First-principles data

When ordered Zr0.5Ti0.5NiGe (space group R3m) is calculated with DFT-PBEsol, the elastic-constant Debye temperature TD is 463.4 K. We ran DFT-r2SCAN on La-site Hf (16-fold site) in La3Ir7Pt2 (space group C2/m) (1 in 9) and found that its unit-cell parameter a is 9.300 Å, its cell length b is 5.368 Å, its unit-cell edge length c is 9.378 Å, its mean dopant-site bond length (CN = 16) is 3.188 Å and its per-atom volume change ΔV/V0 is -1.060 %. When Ni5Al(001) surface (space group Pmmn) (9.9 Å film) is calculated with HSEsol, the average DOS within approximately ±0.2 eV of the Fermi level is 0.323 states/eV per atom, the spin polarisation near the Fermi level is -14.63 % and the highest spin magnetic moment among all atomic sites is 0.957 μ_B. When InAu3Sn(100) surface (space group Pmmn) (11.1 Å film) is calculated with DFT-r2SCAN (remark: doubtful), the average DOS within approximately ±0.2 eV of the Fermi level is 0.427 states/eV per atom. When ordered Ga0.5Al0.5Cl2(001) surface (space group P21/c) (9.4 Å film) is calculated with DFT-PBEsol, the valence band maximum below the vacuum level is 7.0 eV. When Nb3Ru (space group P4/mmm) is calculated with DFT-r2SCAN, the unit-cell parameter a is 4.559 Å and the unit-cell edge length c is 3.215 Å. When BaIrGa2 (space group P63/mmc) is calculated with DFT-HSE06, the average DOS within approximately ±0.2 eV of the Fermi level is 0.580 states/eV per atom. We ran DFT-r2SCAN on Ti3WSi4 (space group Pmmm) and found that its V/N is 14 Å³/atom. When Se-site Te (4-fold site) in CuBiSe2 (space group Pnma) (1 in 16) is calculated with MACE-MPA-0 (machine-learned potential), the substitution energy is 0.4 eV. When CoCu3Al (space group I4mm) is calculated with SevenNet-0 (machine-learned potential) (remark: doubtful: it relaxed to a cell whose proportions differ from the given one's by over 8%), the incompressibility is 148 GPa. When TaSi3C4 (space group Amm2) is calculated with r2SCAN+SOC, the average DOS within approximately ±0.4 eV of the Fermi level is 0.244 states/eV per atom. When a neutral Pb antisite on the Te site (site 4 of 7) in Pb3CdSn3Te7 (space group P1) (28-atom cell, from the pure elements) is calculated with DFT-r2SCAN (remark: doubtful: the cells may differ in a second way, such as a distortion that only some of them made, so their differences needn't come from the stated change), the E_f is 2.0 eV. When Li substituting for V in α-V2O5 (space group Pmmn) (1 in 8) is calculated with DFT-HSE06, the theoretical maximum bandgap in the neighbourhood of the Fermi energy is 3.639 eV, the theoretical occupied-unoccupied gap is 3.639 eV, the net magnetic moment of the simulation cell (spin only) is 2 μ_B and the highest spin magnetic moment among all atomic sites is 0.690 μ_B. Experiment gives undoped V2O5 (Pmmn) a band gap of 2.34 eV. We ran DFT-HSE06 on a neutral missing Sb atom (site 2 of 2) in AgAu2InSb2 (space group P-4m2) (24-atom cell, from the pure elements) (remark: doubtful: it includes the strain energy of another functional's geometry) and found that its E_f is 1.0 eV. When Co3LiGa2 (space group P4/mmm) is calculated with DFT-PBEsol, the incompressibility is 149 GPa. We ran r2SCAN+D3(BJ) on a neutral native O interstitial in Ac3O4I (space group P4/mmm) (32-atom cell) and found that its theoretical maximum bandgap in the neighbourhood of the Fermi energy is 1.446 eV and its theoretical occupied-unoccupied gap is 1.446 eV. When Ag8Cu(0001) surface (space group P-31m) (20.8 Å film) is calculated with BEEF-vdW, the electron work function is 4.6 eV. We ran DFT (LDA) on IrPt8(001) surface (space group I4/mmm) (3.9 Å film) and found that its average DOS within approximately ±0.2 eV of the Fermi level is 1.504 states/eV per atom. When a neutral missing Sr atom in SrI4 (space group P-1) (30-atom cell) is calculated with mTASK, the theoretical maximum bandgap in the neighbourhood of the Fermi energy is 1.961 eV and the theoretical occupied-unoccupied gap is 0.143 eV. We ran DFT-PBEsol on Ni7LiCu4 (space group Pmm2) and found that its average DOS within approximately ±0.4 eV of the Fermi level is 1.150 states/eV per atom, its spin polarisation near the Fermi level is -34.75 %, its highest spin magnetic moment among all atomic sites is 0.426 μ_B and its mixing enthalpy with respect to Pmm2 Ni7Cu5 and Pmm2 Ni7Li5 is -11.36 meV per atom. We ran DFT-PBEsol on La5GaSe4 (space group I4/m) (remark: without LO-TO splitting) and found that its highest optical phonon frequency at Γ is 176 cm⁻¹. We ran TASK on K2MgH4Cr2O10 (space group P-1) and found that its theoretical maximum bandgap in the neighbourhood of the Fermi energy is 3.503 eV and its theoretical occupied-unoccupied gap is 3.503 eV. We ran DFT (LDA) on Fe2P-type Pt2Ge (space group P-62m) and found that its heat of formation is -0.3 eV/atom. We ran DFT (LDA) on Cu-site Mn in CuSbSe (space group P213) (12.5% Mn) and found that its average DOS within approximately ±0.4 eV of the Fermi level is 0.441 states/eV per atom, its spin polarisation near the Fermi level is -17.41 %, its net magnetic moment of the simulation cell (spin only) is 1.953 μ_B and its highest spin magnetic moment among all atomic sites is 2.632 μ_B. When FeOs2RuAl8 (space group Pm) is calculated with r2SCAN+rVV10 (remark: doubtful: it includes the strain energy of another functional's geometry), the mixing enthalpy with respect to Pmc21 OsRuAl4 and Pmc21 FeOsAl4 is -7.969 meV per atom. When a (10-10) slab of Hf2Co3Ge (about 9 Å thick (on the ordered crystal's own axes)) is calculated with DFT-PBEsol, the electron work function is 4.1 eV. When a neutral Sr antisite on the Ba site (next to 4 Ba and 4 Sr) in Ba5Sr4 (space group I4/mmm) (27-atom cell, Ba-rich) is calculated with DFT-PBEsol, the E_f is 0.0 eV. When Sb substituting for Zn in Sr2ZnTeO6 (space group C2/m) (1 in 4) is calculated with AM05 (remark: doubtful), the theoretical maximum bandgap in the neighbourhood of the Fermi energy is 0.747 eV. In experiments on undoped Sr2ZnTeO6 (C2/m), the band gap is 4.14 eV (powder, 298 K, diffuse reflectance). We ran vdW-DF-C09 on CsK2Cl3(010) surface (space group Immm) (6.6 Å film) (remark: doubtful: it includes the strain energy of another functional's geometry) and found that its surface energy γ is 0.2 J/m². We ran DFT-PBEsol on Hf substituting for Y (site 1 of 2) in YPtAs (space group P63/mmc) (1 in 12) (remark: doubtful) and found that its substitution energy is 1.7 eV. We ran DFT (LDA) on Ga-site Zn in CuGaSnSe4 (space group I-4) (1 in 5) and found that its theoretical maximum bandgap in the neighbourhood of the Fermi energy is 0.347 eV and its theoretical occupied-unoccupied gap is 0.000 eV. In the lab, undoped CuGaSnSe4 (tetragonal) shows a band gap of 1.42 eV. We ran DFT (LDA) on MgCdZnSeS2 (space group C2) and found that its heat of formation is -0.9 eV/atom.